Simulation summary

HSE06 predicts that tetragonal Mg3Cu2In [P4/mmm] (keeping the Mg3Au2In lattice) (remark: without LO-TO splitting) has a highest-frequency Γ mode without LO–TO splitting of 268 cm-1.
r2SCAN predicts that rhombohedral CaMnF6 [R-3m] (remark: without LO-TO splitting) has a highest-frequency Γ mode without LO–TO splitting of 648 cm-1.
SevenNet-0 (machine-learned potential) gives tetragonal LiCd2GaTe4 [I-42m] (remark: without LO-TO splitting) a highest-frequency Γ mode without LO–TO splitting of 259 cm-1.
PET-MAD-S 1.6 (machine-learned potential) predicts that monoclinic K6Cu2IBr3 [C2] (remark: without LO-TO splitting) has a highest-frequency Γ mode without LO–TO splitting of 133 cm-1.
PBEsol predicts that Rh2In3 [P-3m1] (-0.8% uniaxial strain along [0001]) (remark: without LO-TO splitting) has a highest-frequency Γ mode without LO–TO splitting of 208 cm-1.
PBEsol gives tetragonal CrCu5 [P4/mmm] (remark: not the ground state; doubtful; without LO-TO splitting) a highest-frequency Γ mode without LO–TO splitting of 282 cm-1.
LDA predicts that cubic AgInC4N4 [P-43m] (pressurized to 6 GPa) (remark: without LO-TO splitting) has a highest-frequency Γ mode without LO–TO splitting of 2340 cm-1.
Measurements on unstrained NiWO4 (wolframite, monoclinic P2/c) find a highest zone-centre phonon of 890 cm⁻¹ (powder, Raman spectroscopy). HSE06 predicts that NiWO4 [P2/c] (-1% biaxial strain in the (001) plane) (remark: not the ground state; without LO-TO splitting) has a highest-frequency Γ mode without LO–TO splitting of 924 cm-1.
r2SCAN gives rhombohedral Rb5CuSb2 [R-3m] (remark: without LO-TO splitting) a highest-frequency Γ mode without LO–TO splitting of 237 cm-1.
PBEsol predicts that orthorhombic TiNbRu4Al2 [Pmm2] (remark: without LO-TO splitting) has a highest-frequency Γ mode without LO–TO splitting of 364 cm-1.
r2SCAN gives Ba2GaNbO6 [Fm-3m] (remark: without LO-TO splitting) a highest-frequency Γ mode without LO–TO splitting of 769 cm-1.
PBEsol gives Cu6SnWSe4S4 [Imm2] (+2.4% biaxial strain in the (010) plane, other dimensions held) (remark: without LO-TO splitting) a highest-frequency Γ mode without LO–TO splitting of 425 cm-1.
PET-MAD-S 1.6 (machine-learned potential) gives Cs2ThSnS4 [P2/m] (remark: without LO-TO splitting) a highest-frequency Γ mode without LO–TO splitting of 295 cm-1.
PBEsol gives rhombohedral Ca2AuAs [R3m] (remark: without LO-TO splitting) a highest-frequency Γ mode without LO–TO splitting of 229 cm-1.
r2SCAN+D3(BJ) gives triclinic HfTeSe2S2 [P-1] (remark: without LO-TO splitting) a highest-frequency Γ mode without LO–TO splitting of 301 cm-1.
PET-OMat-S (machine-learned potential) gives orthorhombic Cr2Ir [Cmcm] (+1.12% shear, axes [100] and [010]) (remark: without LO-TO splitting) a highest-frequency Γ mode without LO–TO splitting of 266 cm-1.
PBEsol predicts that cubic NbPtAl [F-43m] (remark: without LO-TO splitting) has a highest-frequency Γ mode without LO–TO splitting of 283 cm-1.
r2SCAN predicts that tetragonal CaNi2Zn2 [I4/mmm] (remark: without LO-TO splitting) has a highest-frequency Γ mode without LO–TO splitting of 250 cm-1.
MACE-MPA-0 (machine-learned potential) predicts that tetragonal NbMoN [P4/nmm] (+1% equibiaxial strain in (001)) (remark: without LO-TO splitting) has a highest-frequency Γ mode without LO–TO splitting of 463 cm-1.
r2SCAN gives tetragonal PbS2 (lead(IV) sulfide) [I4/mcm] (keeping the PbSe2 lattice) (remark: without LO-TO splitting) a highest-frequency Γ mode without LO–TO splitting of 464 cm-1.
PBEsol predicts that NaCl-type hafnium monocarbide (uniaxial strain ∥ [110]: +1.5%) (remark: without LO-TO splitting) has a highest-frequency Γ mode without LO–TO splitting of 460 cm-1.
PBEsol gives orthorhombic TaWMo2C4 [Pmm2] (remark: without LO-TO splitting) a highest-frequency Γ mode without LO–TO splitting of 742 cm-1.
PBEsol predicts that trigonal LaZrCu2Sb2 [P-3m1] (remark: without LO-TO splitting) has a highest-frequency Γ mode without LO–TO splitting of 238 cm-1.
PBEsol gives orthorhombic LaYCo [Immm] (uniaxial strain ∥ [100]: -0.8%) (remark: without LO-TO splitting) a highest-frequency Γ mode without LO–TO splitting of 187 cm-1.
HISS predicts that C40 VSi2 [P6222] (remark: without LO-TO splitting) has a highest-frequency Γ mode without LO–TO splitting of 471 cm-1.
GFN1-xTB (tight binding) predicts that tetragonal Ga4As2PSb [I-4] (remark: without LO-TO splitting) has a highest-frequency Γ mode without LO–TO splitting of 291 cm-1.
PET-MAD-S 1.6 (machine-learned potential) predicts that Ga4AlN3Sb2 [R3m] (remark: without LO-TO splitting) has a highest-frequency Γ mode without LO–TO splitting of 742 cm-1.
LDA predicts that rock-salt SnSe [Fm-3m] (-1.2% uniaxial strain along [110]) (remark: doubtful; without LO-TO splitting) has a highest-frequency Γ mode without LO–TO splitting of 52 cm-1.
vdW-DF-cx gives cubic Ti3TaN [Pm-3m] (remark: without LO-TO splitting) a highest-frequency Γ mode without LO–TO splitting of 603 cm-1.
PBEsol gives tetragonal Mg2ZnO3 [P4_2/mmc] (remark: without LO-TO splitting) a highest-frequency Γ mode without LO–TO splitting of 690 cm-1.
rVV10 predicts that trigonal TiReSSe3 [P3m1] (remark: without LO-TO splitting) has a highest-frequency Γ mode without LO–TO splitting of 303 cm-1.
PBEsol predicts that rhombohedral Na2SnGeCl6 [R3] (remark: without LO-TO splitting) has a highest-frequency Γ mode without LO–TO splitting of 267 cm-1.